1. SnLa$_2$SrO$_6$ (#14): r2SCAN lattice constant a 9.192 Å, lattice constant b 5.665 Å, lattice constant c 6.019 Å
2. Fe$_2$SrOSe$_2$ (#59), sulfur substitutional on selenium (SSe), 1-in-8 replacement: r2SCAN (remark: not the ground state) lattice constant a 3.919 Å, lattice constant b 9.508 Å, lattice constant c 6.634 Å, mean distance from the doped site to its 3 nearest neighbours 2.368 Å, change in volume per atom -0.721 %
3. Fe5Si3 (P63/mcm), Li substituting for Fe (15-fold site), 1 in 20: PBEsol lattice constant a 6.618 Å, lattice constant c 4.618 Å, mean distance from the doped site to its 15 nearest neighbours 2.703 Å, change in volume per atom 0.411 %
4. SnCd$_2$Se$_4$ (#121): r2SCAN lattice constant a 6.105 Å, lattice constant c 11.27 Å
5. Pd$_5$CrTe (#123): r2SCAN (remark: not the ground state) lattice constant a 3.977 Å, lattice constant c 7.451 Å
6. MoHfN$_2$ (#149), niobium substitutional on molybdenum (NbMo) (site 1 of 3), 1-in-9 replacement: r2SCAN lattice constant a 5.129 Å, lattice constant c 5.776 Å, mean distance from the doped site to its 6 nearest neighbours 2.239 Å, change in volume per atom 0.536 %
7. Cr$_2$LaSi$_2$C (#123), molybdenum substitutional on chromium (MoCr), 1-in-8 replacement: PBEsol lattice constant a 4.001 Å, lattice constant c 5.391 Å, mean distance from the doped site to its 2 nearest neighbours 2.071 Å, change in volume per atom 1.872 %
8. Ga5N2As2Sb (R3m), Si substituting for As (site 1 of 2), 1 in 8: r2SCAN lattice constant a 3.721 Å, lattice constant c 47.09 Å, mean distance from the doped site to its 4 nearest neighbours 2.320 Å, change in volume per atom -0.916 %
9. Zn$_3$S$_2$Te (#156), antimony substitutional on tellurium (SbTe), 1-in-4 replacement: r2SCAN lattice constant a 3.952 Å, lattice constant c 9.885 Å, mean distance from the doped site to its 4 nearest neighbours 2.549 Å, change in volume per atom -0.633 %
10. Zn$_3$Ca$_2$Sr (#123): r2SCAN lattice constant a 3.734 Å, lattice constant c 11.17 Å, density 3.882 g/cm³, mean distance to the nearest neighbour 3.190 Å, shortest distance between two atoms 3.147 Å
11. MgSrH$_4$ (#36): PBEsol lattice constant a 3.936 Å, lattice constant b 13.27 Å, lattice constant c 5.534 Å; vs lab value: a = 3.966, b = 13.685, c = 5.575 Å (295 K, neutron powder diffraction, on the paper's own axes)
12. Tl$_3$BS$_3$ (#11), bromine substitutional on sulfur (BrS) (site 2 of 2), 1-in-12 replacement: rVV10 lattice constant a 5.388 Å, lattice constant b 9.918 Å, lattice constant c 6.836 Å, mean distance from the doped site to its nearest neighbour 2.118 Å, change in volume per atom 0.419 %
13. InCdLiTe$_2$Se (#1): HSE06 lattice constant a 14.73 Å, lattice constant b 4.490 Å, lattice constant c 6.323 Å, density 4.999 g/cm³, mean distance to the nearest neighbour 2.649 Å, mean distance from Se to its 4 nearest neighbours 2.569 Å
14. ZrHf$_2$S$_2$Se$_4$ (#164): r²SCAN+D3(BJ) lattice constant a 3.726 Å, lattice constant c 18.27 Å
15. InAgY$_4$ (#123): r2SCAN lattice constant a 3.584 Å, lattice constant c 13.20 Å, density 5.665 g/cm³, mean distance to the nearest neighbour 3.204 Å, shortest distance between two atoms 3.136 Å
16. Al$_4$Pd$_3$Mn (#123): PBEsol lattice constant a 2.966 Å, lattice constant c 12.36 Å, density 7.363 g/cm³, mean distance to the nearest neighbour 2.589 Å, shortest distance between two atoms 2.526 Å
17. Co2FeAl (Fm-3m), Ag substituting for Fe, 1 in 8: r2SCAN lattice constant a 5.697 Å, mean distance from the doped site to its 8 nearest neighbours 2.511 Å, change in volume per atom 2.050 %
18. Cu2CdSnS4 (Pmn21), Br substituting for S (site 1 of 3), 1 in 16: r2SCAN lattice constant a 7.879 Å, lattice constant b 6.830 Å, lattice constant c 6.463 Å, mean distance from the doped site to its 4 nearest neighbours 2.759 Å, change in volume per atom 2.504 %
19. In$_2$Ag$_2$Ba (#129): r2SCAN lattice constant a 4.841 Å, lattice constant c 11.53 Å, density 7.165 g/cm³, mean distance to the nearest neighbour 2.994 Å, shortest distance between two atoms 2.794 Å
20. CuLi$_5$O$_4$, (100) thin film, with a thickness of about 10 Å, orientation given in the ordered crystal's own axes: PBEsol lattice constant a 4.855 Å, lattice constant b 5.502 Å, mean distance to the nearest neighbour 1.877 Å, height between the outermost atoms 8.508 Å
21. AgPd$_3$S$_4$ (#84), nitrogen substitutional on sulfur (NS), 1-in-16 replacement: r2SCAN lattice constant a 6.605 Å, lattice constant c 6.550 Å, mean distance from the doped site to its 4 nearest neighbours 2.110 Å, change in volume per atom -2.468 %
22. Bi$_2$Ni$_3$Se$_2$ (#199), phosphorus substitutional on selenium (PSe), 1-in-8 replacement: r2SCAN lattice constant a 8.126 Å, mean distance from the doped site to its 3 nearest neighbours 2.157 Å, change in volume per atom -1.145 %
23. OsRb$_2$CsO$_4$ (#119): r2SCAN lattice constant a 6.616 Å, lattice constant c 7.728 Å
24. Cd3Zn3S2Se4 (Cm), As substituting for S (site 2 of 2), 1 in 6: r2SCAN lattice constant a 15.29 Å, lattice constant b 4.104 Å, lattice constant c 9.835 Å, mean distance from the doped site to its 4 nearest neighbours 2.531 Å, change in volume per atom 0.617 %